Simulation summary

| Crystal | Symmetry | Case | Functional | Result | expt. |
|---|---|---|---|---|---|
| CoPd₂ZrSi₄ | Pm, no. 6 | - | DFT (LDA) | electronic density of states near the Fermi level (within about 0.2 eV) 0.386 states/eV per atom | - |
| Ni3AgInBi | P-6m2 | - | hybrid DFT (HSE06) | volume per atom 16.1 Å³/atom | - |
| Al₃Pd₂Sc | P6/mmm, no. 191 | - | hybrid DFT (HSE06) | formation energy -0.90 eV/atom | - |
| Pb2Mg6Se4Te3S | Fmm2 | -3% biaxial strain in the (001) plane | PBEsol+D3(BJ) | theoretical band gap 1.29 eV | - |
| CdNaSi | P4/nmm, no. 129 | with the lattice vectors of NaAlSi | DFT (r2SCAN) | electronic density of states near the Fermi level (within about 0.2 eV) 0.285 states/eV per atom | - |
| rocksalt lanthanum antimonide | - | - | BEEF-vdW | volume per atom 35.6 Å³/atom | volume = 34.35 Å³/atom (diffraction) |
| Sc4TiCd5 | P4/mmm | +1% biaxial strain in the (110) plane | hybrid DFT (HSE06) | theoretical band gap 0.00 eV | - |
| La2STeH2 | P-3m1 | +3% uniaxial strain along [1-100] | DFT (r2SCAN) | conduction-band effective mass 0.40 m0 | - |